* hexagonal TaTi2AlB8 [P6/mmm]: PET-OMAD-S (machine-learned potential) (remark: without LO-TO splitting) top optical phonon 914 cm⁻¹
* tetragonal HfTa2N [P4/nmm]: OFR2 volume 14.9 Å³ per atom
* Pb3Bi2Te6 [R-3m]: rVV10 bulk modulus 37 GPa
* rhombohedral GaAl2B2As5 [R3m]: MACE-MPA-0 (machine-learned potential) shear modulus (Hill average) 32.28 GPa, Young's modulus (Hill average) 84.37 GPa, elastic constant C11 117.9 GPa, elastic constant C12 52.15 GPa, elastic constant C13 42.93 GPa, elastic constant C33 145.1 GPa
* tetragonal ScAl4As5 [I-4], fixed GaAl4As5 cell: DFT (r2SCAN) (remark: without LO-TO splitting) top optical phonon 365 cm⁻¹
* tetragonal BeZn2CdSe4 [P-42m]: PBEsol+D3(BJ) calculated band gap 1.31 eV
* trigonal RbAgTiF6 [P312]: hybrid DFT (HSE06) elastic constant C33 18.80 GPa, elastic constant C44 8.29 GPa, Poisson's ratio (Hill average) 0.334, longitudinal speed of sound in a polycrystal 3.024 km/s, transverse speed of sound in a polycrystal 1.511 km/s, elastic Debye temperature 187.5 K
* monoclinic RbO3Cl [P21/m]: vdW-DF-C09 (remark: doubtful: it relaxed to a cell whose proportions differ from the given one's by over 8%) volume 17.4 Å³ per atom [expt.: RbO3Cl (R3m): volume = 17.51 Å³/atom (diffraction)]
* CoNiAgIr [Pmm2], +0.5% uniaxial strain along [010]: vdW-DF-cx calculated band gap 0.00 eV
* 4H-ZnS, 2.5 GPa: DFT (LDA) volume 18.0 Å³ per atom [expt.: ZnS (4-layer polytype, P63mc) at ambient pressure: volume = 19.81 Å³/atom (diffraction)]
* Cu4Si [I4/m], +0.75% uniaxial strain along [001]: DFT (PBEsol) volume 11.5 Å³ per atom
* tetragonal YZr2Cu [P4mm]: hybrid DFT (HSE06) energy of formation -0.05 eV per atom
* monoclinic P2SSe2 [C2/m], fixed As2SSe2 cell: r2SCAN+D3(BJ) calculated smallest direct gap 0.490 eV
* rhombohedral ordered Ba0.5Sr0.5TeO4 [R-3]: DFT (PBEsol) calculated band gap 2.52 eV
* tetragonal ordered Mg0.5Cd0.5Se [P-4m2]: SOGGA energy of formation -0.82 eV per atom
* zinc-blende CdTe [F-43m], -1.6% uniaxial strain along [110]: bond-order (force field) (remark: without LO-TO splitting) top optical phonon 186 cm⁻¹ [expt.: unstrained CdTe (F-43m): highest zone-centre phonon = 141 cm⁻¹ (Raman scattering)]
* rhombohedral ordered Mg0.4Cd0.6Se [R-3m], shear strain of +3.6% between the [1-100] and [11-20] directions: DFT (PBEsol) energy relative to the unstrained cell 3.244 meV/atom, shear stress 1.340 GPa
* tetragonal CdHfSb [P4/nmm]: PET-OMat-S (machine-learned potential) bulk modulus 69 GPa
* monoclinic In3AlP3Bi [Cm]: DFT (PBEsol) bulk modulus 59 GPa
* hexagonal Hf4AuGeC2 [P-6m2]: DFT (r2SCAN) energy of formation -0.87 eV per atom
* M'-LuTaO4: DFT (r2SCAN) bulk modulus 149 GPa
* NiAg7 [Fm-3m]: hybrid DFT (HSE06) calculated band gap 0.00 eV
* monoclinic NiCo4Pd [P2/m]: DFT (r2SCAN) density 9.673 g/cm³, mean distance to the nearest neighbour 2.452 Å, lattice constant a 4.351 Å, lattice constant b 2.554 Å, lattice constant c 6.194 Å, β of the conventional cell 90.82 °
* Zr3SSe5 [P3m1]: DFT (LDA) calculated smallest direct gap 0.872 eV
* RbNaTeCl6 [P312]: DD-RSH-CAM calculated smallest direct gap 5.519 eV
* Ga3AlNSbAs2 [Pm]: r2SCAN+D4 energy of formation -0.29 eV per atom
* Ag2HgSiSeTe3 [Cm]: DFT (r2SCAN) hole mass (harmonic mean over directions) 0.190 m_e
* Sc4Rh4TeS3 [P-43m]: r2SCAN+D3(BJ)-ATM volume 17.9 Å³ per atom
* HfNb2C [Cmmm]: MVS density of states within about 0.2 eV of the Fermi level 0.441 states/eV per atom, mean Fermi velocity 4.397 10⁵ m/s
* rhombohedral CdMn2ZrO6 [R3]: DFT (PBEsol) (remark: doubtful: the gap is so narrow that the bands may be crossed or inverted) calculated band gap 0.07 eV
* monoclinic Zr2As2O [C2/m]: DFT (PBEsol) volume 19.1 Å³ per atom
* monoclinic NaInTe2 [C2]: DFT (PBEsol) (remark: doubtful) static permittivity 14.6